Simulation summary

| Crystal | Symmetry | System | Functional | Result | measured |
|---|---|---|---|---|---|
| Na4MnAsCl3 | P4/nmm | - | PBE | largest atomic magnetic moment 3.40 Bohr magnetons; saturation magnetisation μ_0M_s 0.00 T; energy change from FM to the most stable non-FM ordering -431 meV per magnetic atom | - |
| double perovskite Ba2MgUO6 | - | - | r²SCAN | net magnetization 0.0 Bohr magnetons per atom | - |
| PuNi3-type GdFe3 | R-3m | - | r²SCAN | net magnetization 0.2 Bohr magnetons per atom | saturation moment per atom = 0.4475 μB |
| TaNiTe | P21/m | - | r²SCAN+rVV10 | net magnetization 0.0 Bohr magnetons per atom | - |
| Cu2WS4 | I-42m | - | PBE | ρ 4.09 g/cm3; signed distance to the hull of all other phases (positive above) 0 meV/atom; crystal binding energy relative to isolated atoms 4.43 eV atom⁻¹ | - |
| LuNiBe2Si | I4mm | - | r²SCAN | compression modulus 119 GPa | - |
| InOBr | Pmmn | - | r²SCAN+rVV10 | formation enthalpy -1.5 eV atom⁻¹ | - |
| LaAlO3 | I4/mcm | - | PBE | atomic volume 11 Å3/atom | LaAlO3 (Pm-3m): volume = 11.11 Å³/atom (diffraction) |
| AgBiW2O8 | I-4 | - | HSE06 | atomic volume 14 Å3/atom | - |
| Cs2AgAsBr6 | Fm-3m | - | r²SCAN | atomic volume 33 Å3/atom | - |
| Rb2LiGaF6 | Fm-3m | - | r²SCAN | formation enthalpy -3.1 eV atom⁻¹ | - |
| orthorhombic LaTiO3 | Pnma | no spin | PBE | modulus of rigidity 70 GPa; E 186 GPa | - |
| Sr2BiI | R-3m | - | PBE | atomic volume 42 Å3/atom | - |
| KCu6Sn2 | P4/mmm | - | r²SCAN | net magnetization 0.0 Bohr magnetons per atom | - |
| AuTl2 | Pnma | - | r²SCAN | atomic volume 27 Å3/atom | AuTl2 (I4/mcm): volume = 24.60 Å³/atom (diffraction) |
| LiYO2 | P21/c | - | PBEsol | atomic volume 11 Å3/atom | - |